According to MACE-MPA-0 (machine-learned potential), epsilon-indium(III) sulfide (+2.4% biaxial strain in the (0001) plane) has an average volume per atom of 23.2 A^3/atom. When unstrained In2S3 (R-3c) is measured, the volume is 21.83 Å³/atom (diffraction).
At the SevenNet-0 (machine-learned potential) level, Co6PtPd (space group P4/mmm) shows a softest optical mode frequency at q = 0 (negative if unstable) of 77.57 1/cm.
At the r2SCAN level, PbSnSSe (space group R3m) (at 3 GPa) shows an average volume per atom of 25.5 A^3/atom.
According to PBE+D3(BJ), AgLiClBr (space group P3m1) (+3% biaxial strain in the (10-10) plane) has a softest optical mode frequency at q = 0 (negative if unstable) of 28.19 1/cm.
At the PBEsol level, RuCo2NiSi8 (space group P4/mmm) shows an average DOS within approximately ±0.4 eV of the Fermi level of 0.355 states/eV per atom.
At the rigid-ion Morse (force field) level, SnGe2SiO8 (space group Pmmm) shows a bulk modulus B of 270 GPa.
At the LDA level, LiTaO3 (space group Pm-3m) (remark: doubtful) shows a hole effective mass (harmonic mean over directions) of 1.635 m_e.
According to WC, LiFeBiNbO6 (space group Pm) (on the lattice of LiScBiNbO6) has a computed band gap of 0.00 eV.